At the r2SCAN+rVV10 level, CaMgSe₂ (R3̄m) shows a net magnetization of 0.00 μ_B/atom.

At the r2SCANh level, La₂(N₃)NF₂ (C2/m) shows a high-frequency dielectric constant of 3.47, a wavenumber of the lowest optical phonon at the Γ point of 38 cm-1 and a highest phonon frequency at Γ with the non-analytical term correction of 2169 cm-1.

At the r2SCAN level, Sr4CdSi7 (P3m1) shows a net magnetization of 0.00 μ_B/atom.

According to DD-RSH-CAM with spin-orbit coupling, CdI (P3̄m1) has a calculated DD-RSH-CAM minimum direct gap minus fundamental gap of 0.00 eV.

At the r2SCAN level, NaCaN4 (I41/amd) shows a bulk modulus of 59 GPa.

According to r2SCAN, the (221) surface of LiCu2Sn (Fm-3m) has a specific surface energy of 0.90 J/m^2.

According to r2SCAN+rVV10, Nb5GeSb2 (I4/mcm) has a net magnetization of 0.00 μ_B/atom.

According to r2SCAN, Mg₂AlNbO₆ (R3) has a calculated minimum vertical gap between the valence and conduction bands of 4.31 eV.

According to r2SCAN, the (010) surface of MgCd₂S₃ (Cmc2₁) has a specific surface energy of 0.49 J/m^2.

At the r2SCAN+rVV10 level, WFeGe (F4̄3m) shows an atomic volume of 14.4 Å³/atom.

According to HSE06 with spin-orbit coupling where it matters, over all directions, GaAlSi6As2 (R3m) has a CBM effective mass of 0.34 m_e.

At the r2SCAN level, the (100) surface of La₃Cu₃Bi₄ (I4̄3d) (remark: may be polar) shows a specific surface energy of 0.96 J/m^2.

According to HSE06, Sr₄Re₆O₁₉ (P3̄m1) has a calculated energy band gap of 0.00 eV.

At the r2SCAN level, BiAlCl6 (R3) shows an atomic volume of 28.1 Å³/atom. Experiment gives BiAlCl6 (P21/c) a volume of 29.79 Å³/atom (diffraction).

According to r2SCAN+rVV10, the (0001) surface of Tl₂CdTaS₂ (R3m) has a specific surface energy of 0.40 J/m^2.

According to r2SCAN, CaLaAgSe₃ (Pnma) has an enthalpy of formation of -1.76 eV/atom.